Simulation summary

| Crystal | Symmetry | Case | Functional | Remark | Result | experiment |
|---|---|---|---|---|---|---|
| Ba4Ru3O10 | Cmce, orthorhombic | - | r²SCAN | in its own antiferromagnetic order | net magnetization 0.00 μ_B/atom | - |
| BaAl4Se7 | Pc, monoclinic | geometry: r2SCAN-rVV10 | HSE06 | - | calculated band gap 3.32 eV | - |
| 2H-WSe2 | P63/mmc, hexagonal | - | r²SCAN | - | atomic volume 21.7 Å^3/atom | volume 20.26 Å³/atom (diffraction) |
| rhombohedral Bi2Se3 | R-3m | - | MS2 | - | a 4.128 Å; c lattice constant 30.087 Å | a = 4.14, c = 28.59 Å |
| BiMg2VO6 | Pnma, orthorhombic | using r2SCAN+D4 cell and atomic positions | r²SCAN | - | high-frequency relative permittivity 3.79 | - |
| RbOs2O6 | Fd-3m | - | rVV10 | - | a 10.248 Å | a = 10.114 Å (beta-pyrochlore, 300 K, structural refinement) |
| YbB6 | Pm-3m | - | LAK | - | atomic volume 10.1 Å^3/atom | - |
| cubic TlMnCl3 | - | - | MS2 | - | a 4.990 Å | a = 5.025 Å (X-ray powder photographs) |
| Ni2B | I4/mcm, tetragonal | - | revPBE | - | atomic volume 8.9 Å^3/atom | volume 8.82 Å³/atom (diffraction) |
| filled skutterudite LaFe4Sb12 | - | - | PBEsol | - | atomic volume 21.8 Å^3/atom | - |
| PbVO3Cl | Pnma, orthorhombic | - | rVV10 | - | calculated band gap 1.99 eV | band gap 2.25 eV (powder, diffuse reflectance) |
| Mn3O4 | I41/amd | - | HSE06 | - | compression modulus 140 GPa | bulk modulus 134 GPa (tetragonal spinel, powder, high-pressure XRD) |
| spinel CoCr2O4 | Fd-3m, cubic | - | PBE0 | - | calculated band gap 4.68 eV | band gap 2.5 eV (single crystal, 10 K, optical conductivity onset from reflectivity) |
| alpha-CaB4O7 | - | - | BEEF-vdW | - | calculated direct gap Eg^dir 5.77 eV | - |
| Pt5Se4 | P21/c, monoclinic | - | vdW-DF-cx | - | formation energy per atom -0.28 eV/atom | formation enthalpy -58 kcal/mol, or -0.279 eV/atom (298 K) |
| AlTi4N3 | P63/mmc | - | HSE06 | - | a 2.964 Å; c lattice constant 23.280 Å | a = 2.99, c = 23.37 Å |
| half-Heusler HfNiSn | F-43m, cubic | - | rVV10 | - | elastic modulus C33 230 GPa; elastic modulus C44 70.7 GPa; elastic modulus C66 70.7 GPa | - |
| sanmartinite (ZnWO4) | - | r²SCAN-relaxed geometry | LC-ωPBE | - | calculated band gap 9.75 eV | - |
| CdI2-type TiCl2 | - | - | rVV10 | - | atomic volume 21.0 Å^3/atom | - |
| Pd3P2S8 | P-3m1, trigonal | - | vdW-DF2 | - | atomic volume 26.3 Å^3/atom | volume 22.54 Å³/atom (diffraction) |
| chalcopyrite AgGaS2 | I-42d, tetragonal | - | r2SCANh | - | elastic modulus C33 80.5 GPa; elastic modulus C44 24.8 GPa; elastic modulus C66 33.2 GPa | C33 75.8 GPa (chalcopyrite, Brillouin scattering), C44 24.1 GPa (chalcopyrite, Brillouin scattering), C66 30.8 GPa (tetragonal, single crystal, 298 K) |
| Ba3Sr2Ti5O15 | C2/m | - | HSEsol | - | high-frequency relative permittivity 5.33 | - |
| Ti5Si3 | P63/mcm, hexagonal | - | r2SCAN+rVV10 | - | a 7.433 Å; c lattice constant 5.096 Å | a = 7.465 Å (hexagonal) |
| wolframite-type MgWO4 | P2/c, monoclinic | - | r²SCAN | - | elastic modulus C33 303 GPa; elastic modulus C44 78.3 GPa; elastic modulus C66 46.2 GPa | - |
| Zr2SnC MAX phase | P63/mmc | - | PBE0 | - | a 3.349 Å; c lattice constant 14.675 Å | a = 3.35, c = 14.57 Å (MAX phase) |
| akimotoite (MgSiO3) | - | - | SCAN | - | compression modulus 216 GPa | bulk modulus 212 GPa (ilmenite structure, 298 K, adiabatic) |
| lacunar spinel GaV4S8 | F-43m, cubic | - | PBEsol | - | net magnetization 0.00 μ_B/atom | saturation moment per atom 0.062 μB |
| Tb3Fe5O12 garnet | - | - | vdW-DF-cx | - | formation energy per atom -2.29 eV/atom | - |
| tetragonal Mo5Si3 | I4/mcm, tetragonal | - | r2SCANh | - | net magnetization 0.00 μ_B/atom | - |
| L12 Ni3Al | - | - | PBE+D3 | - | a 3.524 Å | a = 3.577 Å (L1_2, powder, 298 K, annealed, X-ray diffraction) |
| Tl3AsSe3 | R3m | - | r2SCAN0 | - | calculated band gap 2.14 eV | band gap 1.3 eV |
| Ba2BiInS5 | Cmc21, orthorhombic | geometry: r2SCAN-rVV10 | PBE0 | - | calculated direct gap Eg^dir 3.43 eV | - |